Calculated properties

CuO in P63mc by LDA → density of states within about 0.2 eV of the Fermi level 1.028 states/eV per atom, mean Fermi velocity 2.439 10⁵ m/s
La2TiNiS6 in Fm-3m by PBE → density of states within about 0.2 eV of the Fermi level 0.314 states/eV per atom
HfWSe4, ultrathin sheet by PBEsol → density of states within about 0.2 eV of the Fermi level 0.539 states/eV per atom
Ge7Si in R3, [0001]–[1-100] shear strain: +1.5% by AM05 → density of states within about 0.2 eV of the Fermi level 0.150 states/eV per atom
Al3Ge in P63/mmc, constrained to the Ga3Ge lattice by PBEsol → density of states within about 0.2 eV of the Fermi level 0.491 states/eV per atom
CeLaTe6, ultrathin sheet, biaxial strain ε∥ = -0.5% by PBEsol (remark: doubtful) → density of states within about 0.2 eV of the Fermi level 0.726 states/eV per atom, spin polarisation near the Fermi level 64.30 %, largest spin moment on one atom 0.583 μB
SrCaRu2O6 in I-42m, (001) plane strained biaxially by -1.2% by PBE → density of states within about 0.2 eV of the Fermi level 0.431 states/eV per atom, spin polarisation near the Fermi level -44.52 %, largest spin moment on one atom 1.030 μB, energy relative to the unstrained cell 3.103 meV/atom, mean in-plane stress, positive in tension -3.540 GPa
WC-type WN by AM05 → density of states within about 0.2 eV of the Fermi level 0.514 states/eV per atom, mean Fermi velocity 7.054 10⁵ m/s
Ge2Si in I4/mmm by PBEsol → density of states within about 0.2 eV of the Fermi level 0.428 states/eV per atom, mean Fermi velocity 12.04 10⁵ m/s, energy relative to the C2/m structure 324.0 meV/atom
Sn2CSi in R3m, (0001) in-plane biaxial strain of +1%, no out-of-plane cell relaxation by PBE → density of states within about 0.2 eV of the Fermi level 0.199 states/eV per atom, mean Fermi velocity 3.775 10⁵ m/s, energy relative to the unstrained cell 1.770 meV/atom, mean in-plane stress, positive in tension 1.518 GPa
CaCd in R-3m by PBEsol → density of states within about 0.2 eV of the Fermi level 0.852 states/eV per atom
Sn3SiC2 in P3m1 by LDA → density of states within about 0.2 eV of the Fermi level 0.290 states/eV per atom
CeYCo4Si4 in C2/m, +1% biaxial strain in the (001) plane by rVV10 (remark: doubtful) → density of states within about 0.2 eV of the Fermi level 0.786 states/eV per atom
Ni in Fm-3m by PBEsol → density of states within about 0.2 eV of the Fermi level 1.720 states/eV per atom, mean Fermi velocity 2.803 10⁵ m/s, spin polarisation near the Fermi level -79.53 %, largest spin moment on one atom 0.680 μB; vs experiment: ordered moment 0.62 μB (for Ni, neutron scattering)
RhCuAl4 in I422, uniaxially strained by +2% along [110], zero transverse strain by AM05 → density of states within about 0.2 eV of the Fermi level 0.383 states/eV per atom, energy relative to the unstrained cell 3.459 meV/atom, uniaxial stress, positive in tension 3.844 GPa
TaVS5 in I4mm, constrained to the TaNbS5 lattice by PBEsol → density of states within about 0.2 eV of the Fermi level 0.638 states/eV per atom